DFT results

* Mg4TaNbN6 [C2, no. 5]: r2SCAN+D3(BJ)-ATM+SOC volume 10.3 Å³/atom
* La2SbSe [C2/m]: mBEEF volume 31.6 Å³/atom
* PbSn4SeTe4 [I4/mmm, no. 139]: PET-MAD-S 1.6 (machine-learned potential) volume 32.0 Å³/atom
* CdVAlO4 [Imma, no. 74]: DFT (PBEsol) net moment 0.29 μB/atom
* Al5P3Sb2 [I-4m2, no. 119]: vdW-DF-C09 (remark: doubtful) mean electron mass 0.25 m_e
* In3Al2P3Sb2 [R3m, no. 160]: DFT (r2SCAN) (remark: doubtful: two programs disagree under PBEsol) mean lattice thermal conductivity at 300 K 12.10 W/(m K), lattice thermal conductivity across the c axis at 300 K 15.18 W/(m K), lattice thermal conductivity along the c axis at 300 K 5.931 W/(m K), mean lattice thermal conductivity at 300 K with a single isotope of each element 12.16 W/(m K)
* MgBe2ZnS4 [P-42m], -1% biaxial strain in the (001) plane: G0W0+BSE refractive index at 589 nm with excitons 2.344
* ScAl3N4 [P3m1, no. 156], +0.5% (0001) biaxial strain: r2SCAN+rVV10 volume 11.4 Å³/atom
* hexagonal GaTe [P63/mmc], +1.2% uniaxial strain along [1-100]: HSE06+D3 volume 31.2 Å³/atom; vs experiment: unstrained GaTe (C2/m): volume 29.94 Å³/atom (diffraction)
* Li3F2Cl [P-3m1, no. 164]: WC mean electron mass 0.75 m_e
* RbK2H2F [I4/mmm, no. 139], +1.5% (001) biaxial strain: DFT (r2SCAN) strain normal to the (001) plane -0.537 %
* La3AuGa2 [P4/mmm, no. 123], -1.5% (001) biaxial strain: DFT (PBEsol) volume 25.4 Å³/atom
* Ta2NbRu [Fm-3m, no. 225]: DFT (PBEsol) phonon-limited resistivity at 300 K 9.2 μΩ cm
* CsRbNaAlH6 [F-43m, no. 216], -0.5% (001) biaxial strain: HISS calculated band gap 3.79 eV
* CdSn [Pm-3m, no. 221]: hybrid DFT (HSE06) density of states within about 0.2 eV of the Fermi level 0.424 states/eV per atom
* Ba4Ge3O10 [I4/mmm]: DFT (PBEsol) shear modulus (Hill average) 74.29 GPa, Young's modulus (Hill average) 187.3 GPa, elastic constant C11 223.6 GPa, elastic constant C12 90.83 GPa, elastic constant C13 83.04 GPa